rhombohedral Zn3IO6 [R3]; HSE; calculated direct band gap 3.20 eV; calculated fundamental gap including spin–orbit effects 2.62 eV
trigonal Mn2Ga2S5 [P-3m1]; HSE; calculated direct band gap 1.79 eV; vs observed: smallest direct gap 1.92 eV (powder, diffuse reflectance)
tetragonal BaZrN2 [P4/nmm]; HSE; calculated direct band gap 2.10 eV; calculated fundamental gap including spin–orbit effects 2.04 eV; density ρ 5.88 g/cm3; formation energy with respect to competing phases -135 meV atom⁻¹; vs observed: smallest direct gap 1.99 eV (298 K, diffuse reflectance), band gap 1.97 eV (polycrystal, optical absorption edge)
cubic MgHgTe2 [F-43m]; HSE; calculated direct band gap 1.07 eV; calculated fundamental gap including spin–orbit effects 0.79 eV
monoclinic SbAsO4 [P21/m]; r²SCAN+D4; calculated direct band gap 4.11 eV
orthorhombic Cr3Si2O8 [Cmce]; HSE; calculated direct band gap 1.83 eV; density ρ 4.40 g/cm3; formation energy with respect to competing phases 122 meV atom⁻¹
chalcopyrite BeGeAs2; HSE; calculated direct band gap 1.69 eV
trigonal Li2HgSn2F12 [P312]; r²SCAN+rVV10; calculated direct band gap 3.78 eV